| Crystal | Symmetry | System | measured | Theory | Remark | Result |
|---|---|---|---|---|---|---|
| La2IrO6 | P21/c | - | - | r2SCAN meta-GGA | - | shear modulus G 38 GPa; tensile modulus 99 GPa |
| Fe3Al2Ge | P63/mmc | - | - | r2SCAN with spin-orbit coupling in second variation | - | orbital magnetic moment of the most magnetic atom (r2SCAN) 0.047 μ_B |
| Cs2LiBr3 | Cmcm | - | - | r2SCAN+rVV10 | - | shear modulus G 9 GPa; tensile modulus 23 GPa |
| Sr3Cu2Sc2O5S2 | I4/mmm | - | band gap 3.14 eV (undoped) | r2SCANh | - | computed bandgap 3.02 eV |
| LiMnIrH6 | F-43m | - | - | the RPA on a reaction (on r2SCAN's orbitals) | - | RPA mean reaction energy for full H2 release 0.53 eV per molecule |
| Fe3Ga3Si2 | P-1 | - | - | r2SCAN meta-GGA | - | magnetization M 0.00 μB per atom |
| CaMg2As2 | P-3m1 | - | - | diffusion Monte Carlo on cohesion (with LDA's fixed nodes) | - | DMC atomization energy per atom 3.29 eV/atom |
| Cu4MnS4 | I-42m | - | - | r2SCAN meta-GGA | - | average volume per atom 16.8 Å³/atom |
| Zr3SnO8 | P-43m | - | - | r2SCAN meta-GGA | - | shear modulus G 45 GPa; tensile modulus 126 GPa |
| Ni2SnP | Pnma | - | - | PBEsol+DMFT at 600 K with a fixed double counting, paramagnetic | - | paramagnetic DMFT band gap 0.0 eV; m*/m_band (DMFT) 1.18; γ_DMFT per f.u. 3.3 mJ/(mol K²); largest instantaneous local magnetic moment along one axis from DMFT 0.99 μ_B; maximum persistent local magnetic moment along one axis in the paramagnetic state (DMFT) 0.00 μ_B |
| fcc Hg | Fm-3m | - | - | derived from VASP (r2SCAN) and from the RPA on formation and cohesion (on r2SCAN's orbitals) | - | discrepancy in energy of formation between the random-phase approximation and the exchange-correlation functional 0.016 eV/atom |
| Ti4ZnGa5 | P4/m | - | - | r2SCAN meta-GGA | - | shear modulus G 79 GPa; tensile modulus 194 GPa |
| CaAl2Sb2O7 | R32 | - | - | r2SCAN meta-GGA | - | magnetization M 0.00 μB per atom |
| Cs2Na4Co2O5 | P42/mnm | - | - | HSE06 hybrid DFT | - | computed E_g (direct) 3.54 eV |
| CaYBiSe4 | P2/m | - | - | r2SCAN+rVV10 | - | formation enthalpy -1.58 eV/atom |
| aluminium monosulfide | R3m | - | - | r2SCAN+rVV10 | - | bulk modulus 35 GPa |
| Ti6SiN4 | Cmcm | - | - | r2SCAN meta-GGA | - | magnetization M 0.00 μB per atom |
| Ba6N3Br2F | C2/m | - | - | the RPA on formation and cohesion (on r2SCAN's orbitals) | - | compound formation energy from RPA total energies -1.53 eV/atom; RPA atomization energy per atom 3.88 eV/atom |
| FeCo3B4 | Pm | - | - | r2SCAN meta-GGA | - | bulk modulus 294 GPa |
| CaNbO4(100) surface | P21/c | alternative termination | - | r2SCAN meta-GGA | may be polar | γ_surf 0.90 J m⁻² |
| 2H delafossite copper(I) chromite | - | - | volume 10.92 Å³/atom (diffraction) | r2SCAN meta-GGA | - | average volume per atom 10.8 Å³/atom |
| zinc-blende aluminum monophosphide | - | - | formation enthalpy -166.5 kJ/mol (single crystal, 298 K) | r2SCAN meta-GGA | - | formation enthalpy -0.75 eV/atom |
| LaPS3 | Pna21 | - | - | r2SCAN meta-GGA | - | magnetization M 0.00 μB per atom |
| calcium lanthanum sulphide(213) surface | I-42d | - | - | r2SCAN meta-GGA | - | γ_surf 0.75 J m⁻² |
| orthorhombic CaMoO3 | - | - | - | r2SCAN+DMFT at 600 K, paramagnetic | - | largest instantaneous local magnetic moment along one axis from DMFT 1.93 μ_B; DMFT band gap in the paramagnetic phase 0.0 eV |
| TaNbO4 | C2/m | - | - | r2SCAN meta-GGA | - | magnetization M 0.00 μB per atom |
| niobium hemicarbide | Pbcn | - | - | r2SCAN meta-GGA | - | shear modulus G 118 GPa; tensile modulus 305 GPa |
| cementite-type triiron boride(100) surface | - | - | - | r2SCAN meta-GGA | - | work function φ 4.02 eV |
| YRh3 | P63/mmc | - | - | the RPA on the volume (on r2SCAN's orbitals) | - | RPA equilibrium volume 17.05 Å³/atom |
| Mg2In(10-10) surface | P-62m | - | - | r2SCAN meta-GGA | - | γ_surf 0.66 J m⁻² |
| HfGa3 | I4/mmm | - | - | r2SCAN meta-GGA | - | average volume per atom 16.7 Å³/atom |
| Ba2PtH6 | Cmce | - | - | an optimally tuned hybrid (PBE-based, with a spin-orbit correction) | - | computed E_g^dir − E_g (optimally tuned hybrid) 0.01 eV |